r²SCAN gives hcp Sc [P63/mmc] (-1.5% uniaxial strain along [0001]) a volume of 24.6 Å³/atom. In the lab, unstrained Sc (P63/mmc) shows a volume of 24.81 Å³/atom (diffraction).

SCAN gives RbN<sub>3</sub> [P4/mmm, tetragonal] (under 4 GPa pressure) a volume of 16.7 Å³/atom.